## Sc₂MgGeP₄ (P3m1, trigonal)
r²SCAN+rVV10 results
density: 3.18 g/cm3
decomposition energy ΔE_d (compound minus competing phases): 105 meV/atom
cohesive energy of the solid: 4.51 eV per atom
D(E_F): 0.11 per eV per atom

## SrZn₃O₄ (Pmn2₁, orthorhombic)
r2SCAN meta-GGA results
mean atomic volume: 14 A^3/atom

## Fe₅CoP₃ (Amm2, orthorhombic)
r2SCAN meta-GGA results
maximum on-site magnetic moment: 2.43 Bohr magnetons
magnetization: 1.01 T
magnitude of the spin polarization at the Fermi level: 45 %
FM stabilisation energy against the most favourable competing order: 43 meV per magnetic atom

## Mn₄B₆O₁₂Te (I-43m, cubic), (411) surface plane
r²SCAN+U results
remark: may be polar
surface energy γ: 0.9 J/m^2

## Li₂FeMoO₄ (I-4m2, tetragonal)
r²SCAN+U results
compression modulus: 131 GPa

## ordered Cd₀.₇₅Zn₀.₂₅O (R-3m, rhombohedral)
r2SCAN meta-GGA results
calculated E_g: 0.3 eV
measured: Cd0.75Zn0.25O (alloy, Fm-3m): optical gap 2.8 eV

## CuCoCr₂Te₆ (Cm, monoclinic)
r²SCAN+rVV10 results
remark: the magnetic order is undecided
magnetic moment: 0.0 μ_B/atom

## Mn11As4Te5 (Cmme), (001) surface
r²SCAN+rVV10 results
surface energy γ: 0.4 J/m^2

## diberyllium boride (Be₂B) (I4/mcm, tetragonal)
r2SCAN meta-GGA results
shear modulus G: 115 GPa
tensile modulus: 280 GPa
measured: Be2B (Fm-3m): shear modulus 123 GPa (ceramic, ultrasonic velocity)

## NiSiBO₄ (I-4, tetragonal), double counting: following, bands: r2scan, kelvin: 600
r²SCAN+DMFT at 600 K results
DMFT fractional weight of one magnetic ion species in the states at the poorer gap edge: 80 %

## rock-salt ZnO (Fm-3m)
r²SCAN+U results
density: 6.96 g/cm3
measured: density 6.91 g/cm³ (rock salt)

## RbAcTe₂ (Fm-3m, cubic)
HSE06 hybrid DFT results
calculated E_g: 1.5 eV

## Rh(NO2)3 (R-3)
HSE06 hybrid DFT results
calculated lowest direct bandgap: 4.59 eV

## Ti₂NbO₅ (Pca2₁, orthorhombic)
r²SCAN+U results
remark: the magnetic order is undecided
maximum on-site magnetic moment: 0.63 Bohr magnetons
magnetization: 0.00 T
FM stabilisation energy against the most favourable competing order: 0.0 meV per magnetic atom

## Li₂In₃Bi₃ (R3m, rhombohedral), (10-17) surface plane
r2SCAN meta-GGA results
surface energy γ: 0.3 J/m^2

## Zr₉Nb₁₁Si₁₆ (P-1, triclinic), without spin polarization
r2SCAN meta-GGA results
density: 6.29 g/cm3
cohesive energy of the solid: 6.39 eV per atom
D(E_F): 0.336 per eV per atom

## Sr2ScOsO6 (Fm-3m)
r2SCAN meta-GGA results
density: 6.55 g/cm3
cohesive energy of the solid: 6.06 eV per atom

## YNiO(PO₄) (P2₁/c, monoclinic)
r²SCAN+U+rVV10 results
mean atomic volume: 12 A^3/atom

## CuIn₃O₆ (Ia-3, cubic)
r2SCAN meta-GGA results
maximum on-site magnetic moment: 0.98 Bohr magnetons
magnetization: 0.00 T
FM stabilisation energy against the most favourable competing order: -25 meV per magnetic atom

## cesium strontium iodide (CsSrI₃) (Cmcm, orthorhombic)
diffusion Monte Carlo on cohesion (with LDA's fixed nodes) results
diffusion Monte Carlo cohesive energy: 3.33 eV per atom

## Y₂AgIn₂ (Cm, monoclinic)
r2SCAN meta-GGA results
formation enthalpy: -0.5 eV per atom

## Li₂RuNbO₆ (R3, rhombohedral)
r2SCAN meta-GGA results
compression modulus: 136 GPa

## Ru3O4 (Pmn21)
r2SCAN meta-GGA results
mean atomic volume: 11 A^3/atom

## SrNiAlSi2 (P4/nmm)
r2SCAN meta-GGA results
mean atomic volume: 18 A^3/atom